formula & symmetry & case & theory & remark & result & experimental value \\
\hline
CaV2O6 & C2/m & - & DD-r²SCANH & - & computed energy band gap 5.4 eV & - \\
MgMnCl$_{6}$ & P312, no. 149 & - & PBEsol+SOC & - & largest atomic spin magnetic moment 2.743 Bohr magnetons; maximum on-site orbital magnetic moment (absolute value) 0.003 Bohr magnetons & - \\
ordered NaTaSe$_{1.5}$S$_{0.5}$ & P3m1, no. 156 & - & DFT-r2SCAN & - & electron band mass 0.51 m_e & - \\
BiPbF$_{7}$ & P$\bar{1}$, no. 2 & - & r²SCAN+rVV10 & - & harmonic mean of the directional hole effective masses 2.249 m_e & - \\
Fe3Au5 & P2/m & - & DFT-HSE06 & not the ground state & magnetic moment per atom 0.0 μ_B/atom & - \\
Cu$_{3}$AsS$_{3}$Se & Cm, no. 8 & under biaxial strain of -0.75% in the (010) plane & DFT-PBEsol & - & density of electronic states g(E) within roughly 0.2 eV on either side of the Fermi level 0.218 states/eV per atom; strain energy E$_{s}$ 0.953 meV per atom; avg. in-plane stress (+ = tension) -1.007 GPa & - \\
VBiO3 & Pnma & - & PBE+U & - & cell volume per atom 13 Å^3/atom & - \\
BaDyO$_{6}$I & P312, no. 149 & - & SCAN+rVV10 & - & cell volume per atom 17 Å^3/atom & - \\
ordered Mg$_{0.375}$Zn$_{0.625}$S$_{0.75}$Se$_{0.25}$ & P3m1, no. 156 & - & DFT-PBEsol & - & computed minimum vertical band gap 1.604 eV & - \\
BaPtZn$_{3}$ & Pm$\bar{3}$m, no. 221 & - & WC & - & density of electronic states g(E) within roughly 0.2 eV on either side of the Fermi level 0.488 states/eV per atom & - \\
HfNi$_{2}$Zn & P4/mmm, no. 123 & - & DFT-r2SCAN & - & density of electronic states g(E) within roughly 0.2 eV on either side of the Fermi level 0.593 states/eV per atom; mean carrier speed at the Fermi energy 4.384 10⁵ m/s; Hill shear modulus 55.20 GPa; Hill-averaged Young's modulus 148.3 GPa; single-crystal elastic constant C11 199.5 GPa; single-crystal elastic constant C12 133.8 GPa & - \\
Zr4HfAlN6 & C2/m & -1% biaxial strain in the (001) plane & DFT-HSE06 & - & density of electronic states g(E) within roughly 0.4 eV on either side of the Fermi level 0.209 states/eV per atom; strain energy E$_{s}$ 3.289 meV per atom; avg. in-plane stress (+ = tension) -4.212 GPa & - \\
lithium aluminum selenide & I$\bar{4}$2d, no. 122 & -1.6% strain applied along the [100] axis & TASK & - & harmonic mean of the directional hole effective masses 0.701 m_e & - \\
Ag$_{2}$Sn$_{3}$Pb & Pn$\bar{3}$m, no. 224 & - & DFT-r2SCAN & - & heat of formation 0.1 eV/atom & - \\
Mg$_{4}$MnCd$_{3}$S$_{4}$Te$_{4}$ & Cm, no. 8 & +4.5% strain applied along the [010] axis & DFT-PBEsol & doubtful & harmonic mean of the directional hole effective masses 0.842 m_e & - \\
In5BiS9 & Cm & - & r²SCAN+D3(BJ) & - & electron band mass 0.52 m_e & - \\
ordered Hf$_{0.5}$Zr$_{0.5}$CuGa & P$\bar{6}$m2, no. 187 & -0.5% strain applied along the [0001] axis & DFT-r2SCAN & - & density of electronic states g(E) within roughly 0.4 eV on either side of the Fermi level 0.622 states/eV per atom; strain energy E$_{s}$ 0.240 meV per atom; uniaxial stress (tension positive) -0.476 GPa & - \\
SrSnS$_{2}$ & Amm2, no. 38 & - & rev-vdW-DF2 & doubtful: the gap is so narrow that the bands may be inverted & harmonic mean of the directional hole effective masses 0.196 m_e & - \\
Sn2Cd2S3Se & Pmm2 & on the lattice of Pb2Cd2S3Se & CAM-B3LYP & - & computed energy band gap 3.7 eV & - \\
ScZrNO$_{2}$ & Imma, no. 74 & - & DFT-r2SCAN & - & cell volume per atom 12 Å^3/atom & - \\
CuIn$_{4}$ & Im$\bar{3}$m, no. 229 & - & DFT-HSE06 & - & cell volume per atom 25 Å^3/atom & - \\
NbAlN & P4/nmm & - & DFT-r2SCAN & doubtful: the cell is unstable against strain in DFT & Hill shear modulus 106.9 GPa; Hill-averaged Young's modulus 270.3 GPa; single-crystal elastic constant C11 349.8 GPa; single-crystal elastic constant C12 212.4 GPa; single-crystal elastic constant C13 136.8 GPa; single-crystal elastic constant C33 190.9 GPa & - \\
BeCdSi2As4 & I-4 & - & DFT-r2SCAN & - & heat of formation -0.2 eV/atom & - \\
manganese aluminum & Pm$\bar{3}$m, no. 221 & -1.5% strain applied along the [111] axis & TM & - & density of electronic states g(E) within roughly 0.2 eV on either side of the Fermi level 0.943 states/eV per atom; mean carrier speed at the Fermi energy 2.793 10⁵ m/s; spin polarisation in the vicinity of the Fermi level -83.20 %; largest atomic spin magnetic moment 1.894 Bohr magnetons; strain energy E$_{s}$ 0.419 meV per atom; uniaxial stress (tension positive) -2.018 GPa & unstrained MnAl (τ, P4/mmm): ordered moment 1.94 μB (for Mn) \\
C$_{18}$H$_{16}$N$_{2}$O$_{4}$ & P$\bar{1}$, no. 2 & biaxially strained by -3% in the (100) plane, cell otherwise fixed & rVV10 & doubtful & electron band mass 2.91 m_e & - \\
SnTe2 & Pa-3 & started as Pbca & TASK & doubtful & density of electronic states g(E) within roughly 0.4 eV on either side of the Fermi level 0.486 states/eV per atom & - \\
ordered CuCdS$_{0.5}$Se$_{1.5}$ & Cmmm, no. 65 & - & DFT-r2SCAN & - & heat of formation -0.3 eV/atom & - \\
monoclinic CaSi$_{2}$O$_{5}$ & - & - & DFT-PBEsol & - & heat of formation -3.0 eV/atom & CaSi2O5 (P-1): formation enthalpy -2483 kJ/mol (by high-temperature oxide melt calorimetry) \\
RuFe2ZnC & P4/mmm & at 5 GPa & DFT-r2SCAN & - & cell volume per atom 11 Å^3/atom & - \\
Mo$_{2}$ZrSnS$_{8}$ & Amm2, no. 38 & - & r²SCAN+D3(BJ) & doubtful: it includes the strain energy of another functional's geometry & heat of formation -0.8 eV/atom & - \\
ordered Mg$_{0.5}$Cd$_{0.5}$Te & Amm2, no. 38 & +2% strain applied along the [010] axis & revM11 & - & computed minimum vertical band gap 6.248 eV; median optical transition energy 9.757 eV & - \\
Hf$_{4}$FeZn$_{3}$ & P4/mmm, no. 123 & ferromagnetic order & DFT-HSE06 & - & computed energy band gap 0.0 eV & - \\